First-principles data

When CuTeSe (P213) is calculated with PET-MAD-S 1.6 (machine-learned potential), the mean atomic volume is 21.8 Å³/atom.
When RbAgHgSe$_{2}$ (I$\bar{4}$m2) is calculated with PET-MAD-S 1.6 (machine-learned potential), the mean atomic volume is 27.8 Å³/atom.
When BaPtAl2 (Cmcm) is calculated with r2SCAN+SOC, the mean atomic volume is 24.4 Å³/atom.
When La$_{3}$AgO$_{6}$ (P2/m) is calculated with r²SCAN, the mean atomic volume is 15.5 Å³/atom.
We ran GGA-PBEsol on SrReF6 (Fm-3m) and found that its mean atomic volume is 20.5 Å³/atom.
We ran HSE on CaMgAg$_{2}$Au$_{3}$ (C2) and found that its mean atomic volume is 19.9 Å³/atom.
When YSeO$_{3}$F (P2$_{1}$/c) is calculated with GGA-PBEsol, the mean atomic volume is 13.2 Å³/atom.
When Pb$_{4}$Cd$_{2}$O$_{4}$Br$_{3}$Cl (P1) is calculated with r2SCAN+rVV10, the mean atomic volume is 22.5 Å³/atom.
When AlN (P$\bar{6}$m2) is calculated with optPBE-vdW, the mean atomic volume is 12.6 Å³/atom. As measured, AlN (P63mc) has a volume of 10.43 Å³/atom (diffraction).
When Pd3Se (I-4) is calculated with PET-OMAD-S (machine-learned potential), the mean atomic volume is 15.4 Å³/atom.
When Li$_{2}$Cd$_{2}$Ag (P4/m) is calculated with GGA-PBEsol, the mean atomic volume is 17.3 Å³/atom.
When Mg$_{3}$La$_{2}$YZn$_{6}$In$_{3}$ (F222) is calculated with GGA-PBEsol, the mean atomic volume is 21.4 Å³/atom.
We ran GGA-PBEsol on Pb3SnTe4 (C2/m) and found that its mean atomic volume is 32.6 Å³/atom.
When rock-salt InAs (Fm$\bar{3}$m) is calculated with PET-MAD-S 1.6 (machine-learned potential), the mean atomic volume is 23.0 Å³/atom. In experiments on InAs (F-43m), the volume is 27.79 Å³/atom (diffraction).
We ran r²SCAN on Sr$_{2}$CuGa (R3m) and found that its mean atomic volume is 33.6 Å³/atom.
When Zr$_{5}$RuCo$_{4}$ (P4/mmm) is calculated with r²SCAN, the mean atomic volume is 16.7 Å³/atom.
When ordered Co$_{2}$Si$_{0.5}$Ge$_{0.5}$ (Pmn2$_{1}$) is calculated with SevenNet-l3i5 (machine-learned potential), the mean atomic volume is 11.2 Å³/atom.
We ran r2SCAN+rVV10 on VMoNi$_{14}$ (Imm2) and found that its mean atomic volume is 10.7 Å³/atom.
We ran r²SCAN on K2NbCl2Br4 (C2/m) and found that its mean atomic volume is 30.3 Å³/atom.
When MgZn$_{3}$C$_{4}$N$_{8}$ (C2) is calculated with PET-OMat-S (machine-learned potential), the mean atomic volume is 13.8 Å³/atom.
We ran GGA-PBEsol on ZrGe3 (Cmcm) and found that its mean atomic volume is 17.9 Å³/atom.
When RhPt$_{2}$Zn$_{3}$ (P4/mmm) is calculated with GGA-PBEsol, the mean atomic volume is 13.6 Å³/atom.
We ran HSE on PbBiSbO$_{6}$ (P312) and found that its mean atomic volume is 15.4 Å³/atom.
We ran GGA-PBEsol on HfNb$_{2}$Si$_{2}$ (P4/mbm) and found that its mean atomic volume is 16.1 Å³/atom.
We ran HSE on BaMgAsH (P3m1) and found that its mean atomic volume is 22.4 Å³/atom.
When La2ZnVO6 (R-3) is calculated with GGA-PBEsol, the mean atomic volume is 11.8 Å³/atom.
We ran EAM (force field) on CuAl$_{6}$ (R$\bar{3}$) and found that its mean atomic volume is 16.0 Å³/atom.
When HfAuCu$_{4}$ (F$\bar{4}$3m) is calculated with r²SCAN, the mean atomic volume is 13.6 Å³/atom.
When Zn$_{2}$SeO$_{3}$ (Pn$\bar{3}$m) is calculated with r²SCAN, the mean atomic volume is 12.5 Å³/atom.
When Zr2Ti3Al3 (F222) is calculated with GGA-PBEsol, the mean atomic volume is 17.5 Å³/atom.
We ran GGA-PBEsol on AlVNb$_{2}$O$_{8}$ (Cm) and found that its mean atomic volume is 12.1 Å³/atom.
When Zr$_{3}$O (P$\bar{3}$1c) is calculated with GGA-PBEsol, the mean atomic volume is 17.5 Å³/atom. Experiment gives Zr3O (R-3c) a volume of 17.83 Å³/atom (diffraction).